First-principles data

## SmLiTeSe (R3m, no. 160), 1/1 SL
GGA-PBEsol results
volume: 25.7 Å³ per atom

## Bi$_2$Fe$_2$Sr$_2$N (C2/m, no. 12)
HSE06 hybrid DFT results
remark: not the ground state; doubtful: the cells may be in different spin or electronic states, so their differences needn't come from the stated change
net moment: 1.04 μB per atom

## Pb$_2$H$_2$O$_2$ClBr (P3m1, no. 156)
GGA-PBEsol results
bulk modulus: 43 GPa

## 1T-GeI$_2$
r2SCAN+rVV10 results
volume: 35.6 Å³ per atom
measured: GeI2 (P-6m2): volume 32.94 Å³/atom (diffraction)

## 1T-LiTiS2 (P-3m1)
HISS results
calculated band gap: 0.00 eV

## CoSe, sheet
HSE06 hybrid DFT results
work function: 4.56 eV

## SnNi$_2$La$_2$SiN$_2$ (P2$_1$/m, no. 11), 2/2 SL
r2SCAN+rVV10 results
energy of formation: -1.02 eV per atom

## Sn$_2$Cd$_2$Ir (Aea2, no. 41), 1/1 SL
HSE06 hybrid DFT results
calculated band gap: 0.00 eV

## ScCoBC (Pmm2), 1 + 1 superlattice
HISS results
calculated band gap: 0.00 eV

## ZnNi$_2$Fe$_2$Ta (Imm2, no. 44), 1/1 SL
GGA-PBEsol results
mean distance from Ni to its 6 nearest neighbours: 2.341 Å

## PdTa$_2$ (P4/nmm, no. 129)
AM05 results
density of states within about 0.4 eV of the Fermi level: 0.796 states/eV per atom

## BaSrHgSn (P4/mmm), 1 + 1 superlattice
HSE06 hybrid DFT results
calculated band gap: 0.00 eV

## SnV$_2$Sb (Pmma, no. 51), 2/2 SL
GGA-PBEsol results
density of states within about 0.4 eV of the Fermi level: 0.736 states/eV per atom

## In$_4$AgNi (P4/mbm, no. 127), 2/2 SL
r2SCAN meta-GGA results
calculated band gap: 0.00 eV

## NbPtSi (Pnma)
HSE06 hybrid DFT results
calculated band gap: 0.00 eV

## Bi$_2$HgAgSr$_2$ (P3m1, no. 156), 2/2 SL
HSE06 hybrid DFT results
density of states within about 0.4 eV of the Fermi level: 0.165 states/eV per atom

## Al$_2$Au$_2$Ba (P4/nmm, no. 129)
MACE-MPA-0 (machine-learned potential) results
bulk modulus: 61 GPa

## Li$_4$SiGeTe$_6$ (Pmm2, no. 25), 2/2 SL
GGA-PBEsol results
energy of formation: -0.46 eV per atom

## InPt$_2$Mg (P4/mmm, no. 123)
GGA-PBEsol results
volume: 16.3 Å³ per atom

## Cd$_2$Zn$_2$SeTe$_3$ (R3m, no. 160), 2/2 SL
HSE06 hybrid DFT results
onset of strong absorption (10 per μm): 2.960 eV
reflectance at 589 nm: 25.44 %
refractive index at 589 nm: 3.020
extinction coefficient at 589 nm: 0.204
refractive index at 193 nm: 1.757
extinction coefficient at 193 nm: 2.241

## Ge$_2$SeTe, free-standing 2D crystal
r2SCAN+rVV10 results
remark: doubtful
electron affinity: 3.51 eV

## PtGeO (Pca21)
LAK results
remark: doubtful: it includes the strain energy of another functional's geometry
energy of formation: -1.01 eV per atom

## InAu$_2$Zr$_3$ (P4/mmm, no. 123)
PET-MAD-S 1.6 (machine-learned potential) results
volume: 20.4 Å³ per atom

## Sc2NiRuGa2 (Pmma), 2 + 2 superlattice
GGA-PBEsol results
volume: 15.5 Å³ per atom

## Pt$_2$RhRuFe$_2$ (P4mm, no. 99), 2/2 SL
GGA-PBEsol results
volume: 13.2 Å³ per atom

## NiMnSeS (Pmm2, no. 25), 1/1 SL
r2SCAN meta-GGA results
reflectance at 589 nm: 41.24 %
refractive index at 589 nm: 2.427
extinction coefficient at 589 nm: 2.186
refractive index at 193 nm: 1.613
extinction coefficient at 193 nm: 1.410

## NbFeCo4 (F-43m)
HSE06 hybrid DFT results
remark: doubtful: it includes the strain energy of another functional's geometry
energy of formation: -0.02 eV per atom

## GaZnTi (P6$_3$/mmc, no. 194)
DFT-LDA results
volume: 14.4 Å³ per atom

## Al2PBi (R-3m)
SevenNet-l3i5 (machine-learned potential) results
bulk modulus: 67 GPa

## Ag$_2$CaSrAsP (P-3m1, no. 164), 2/2 SL
AM05 results
energy of formation: -0.75 eV per atom

## TlCaSCl, free-standing 2D crystal, bilayer, one layer rotated by 180°, Tl directly above S
HSE12s results
calculated smallest direct gap: 1.780 eV

## Co$_2$IrMo (Ama2, no. 40)
SevenNet-0 (machine-learned potential) results
bulk modulus: 254 GPa